Within PBE+U, orthorhombic Ba2MnAlO5 in Imma, orthorhombic is found to have a V/N of 14.8 Å³/atom.
Within PBE, GaAlAs2 in P3m1 (+1.2% biaxial strain in the (0001) plane) is found to have a V/N of 24.1 Å³/atom.
Sn4S5Se3 in Cm was studied in PBE0@PBE, where its calculated direct gap E_g,dir equals 1.888 eV. In the lab, SnS1.25Se0.75 (alloy, P-3m1) shows an optical gap of 1.71 eV (300 K, piezoreflectance).
tetragonal Sr2FeNbO6 (strontium iron niobate) in P4/mmm, tetragonal (ε_biax = +3% in the (110) plane) was studied in r2SCAN, where its V/N equals 13.2 Å³/atom.
Within SevenNet-0 (machine-learned potential), trigonal MgZn2S2Se in P3m1, trigonal is found to have a ΔE_f of -0.95 eV per atom.
Within PBE, monoclinic InGa3Al2P6 in Cm, monoclinic is found to have a V/N of 21.7 Å³/atom.
Ge2Sb2Te5 in Cm (+2.4% biaxial strain in the (100) plane) was studied in PET-OMAD-S (machine-learned potential), where its V/N equals 31.0 Å³/atom.
Heusler LiAg2Sn was studied in PBE, where its V/N equals 18.7 Å³/atom. As measured, it has a volume of 17.90 Å³/atom (293 K, diffraction).
AgBiO2 in R-3m was studied in r2SCAN, where its crystal density equals 7.870 g/cc, its mean NN distance equals 2.141 Å, its cell parameter a equals 3.654 Å, its lattice parameter c equals 19.10 Å and its average distance from the Bi site to its 6 nearest neighbors equals 2.391 Å.
GaAlNP in P3m1 (+2.4% uniaxial strain along [11-20], other dimensions held) was studied in LDA, where its E_strain equals 4.572 meV per atom and its stress along the uniaxial loading direction (positive for tension) equals 3.894 GPa.
Within PET-OMat-S (machine-learned potential), hexagonal HfWN2 in P-6m2, hexagonal is found to have a compression modulus of 311 GPa.
orthorhombic Ba3Ni4P4 in Immm, orthorhombic was studied in PBE, where its V/N equals 22.9 Å³/atom.
tetragonal Na3CuO3 in P4_2/mnm, tetragonal (ε_biax = -1.5% in the (110) plane) was studied in LDA (remark: doubtful), where its hole eff. mass (directional harmonic avg.) equals 6.110 m₀.
Within PBE+D3, rhombohedral Sb2Se2Te in R3m, rhombohedral (ε_biax = -2% in the (0001) plane) is found to have a V/N of 28.3 Å³/atom. Measurements on unstrained Sb2Se2Te (R3m) find a volume of 28.79 Å³/atom (diffraction).
Within MACE-MPA-0 (machine-learned potential), Mn6Zn2BN in P4/mmm is found to have a Hill shear modulus of 77.16 GPa, a Young's modulus (Voigt–Reuss–Hill average) of 195.1 GPa, a C11 of 257.4 GPa, a C12 of 70.83 GPa, a C13 of 80.80 GPa and a C33 of 262.6 GPa.
cubic SnSi7 in P-43m, cubic (+1.5% strain along the [110] axis, no transverse cell relaxation) was studied in r2SCAN (remark: without LO-TO splitting), where its highest Γ-point phonon frequency equals 483 cm^-1.
Within r2SCAN+D3(BJ), InI in Cmcm (-1.6% uniaxial strain along [010]) is found to have a hole eff. mass (directional harmonic avg.) of 0.264 m₀.
Within LDA (VWN), tetragonal NaI (sodium iodide) in I4_1/amd, tetragonal (remark: doubtful: it includes the strain energy of another functional's geometry) is found to have a total energy with respect to the NaCl-type structure of 145.2 meV per atom.
rhombohedral AlH3 (aluminum hydride) in R-3c, rhombohedral (P = 1.5 GPa) was studied in PBE, where its softest optical mode frequency at q = 0 (negative if unstable) equals 303.2 cm^-1.
rhombohedral RuCo3Si4 in R3, rhombohedral ([0001], [1-100] shear strain component = +4.5%) was studied in PBE, where its density of states within about 0.2 eV of the Fermi energy equals 0.639 states/eV per atom, its spin polarization around the Fermi energy equals -25.56 % and its largest local magnetic moment (spin contribution) equals 0.184 μ_B.
rhombohedral AlGa3O6 in R3, rhombohedral (ε_biax = +1% in the (0001) plane) was studied in PBE, where its cell parameter a equals 5.045 Å, its lattice parameter c equals 13.41 Å, its crystal density equals 5.598 g/cc, its mean NN distance equals 1.937 Å, its shortest bond length from Al to its first coordination sphere equals 1.909 Å and its maximum distance from Al to its first-shell neighbors equals 1.994 Å.
trigonal Cd2SSe in P3m1, trigonal was studied in GW (G0W0 from PBE), where its calculated direct gap E_g,dir equals 1.524 eV.
orthorhombic TaNb3C4 in Imm2, orthorhombic was studied in PBEsol, where its ΔE_f equals -0.22 eV per atom.
tetragonal K2HF in P4/mmm, tetragonal (+3% biaxial strain in (110), no Poisson relaxation) was studied in GW (G0W0 from PBE), where its calculated electronic band gap equals 6.74 eV.
rhombohedral Li3MgNi4O8 in R-3m, rhombohedral was studied in PBE+U, where its largest local magnetic moment (spin contribution) equals 1.760 μ_B.
Within r2SCAN+D4, InB3As4 in P-43m (remark: without LO-TO splitting) is found to have a highest Γ-point phonon frequency of 605 cm^-1.
Within SCAN, B20 MnSi in P213 (remark: doubtful: it includes the strain energy of another functional's geometry) is found to have a ΔE_f of -0.38 eV per atom. In experiments on it, the formation enthalpy is -60.7 kJ/mol (298 K).
Within PBE, tetragonal Ba2ZrTiO6 in P4mm, tetragonal is found to have a ΔE_f of -3.23 eV per atom.
Within LDA, monoclinic SnGeC3 in Cm, monoclinic is found to have a density of states within about 0.2 eV of the Fermi energy of 0.057 states/eV per atom.
Within r2SCAN, SnF2 in P41212 (+2% biaxial strain in the (110) plane) (remark: doubtful: it includes the strain energy of another functional's geometry) is found to have an E_strain of 4.462 meV per atom.
Within TPSS, tetragonal IrCuAl4 in P4/mmm, tetragonal (remark: doubtful: it includes the strain energy of another functional's geometry) is found to have a ΔE_f of -0.30 eV per atom.
Within SCAN, C14 HfAl2 in P6_3/mmc, hexagonal is found to have a calculated electronic band gap of 0.00 eV.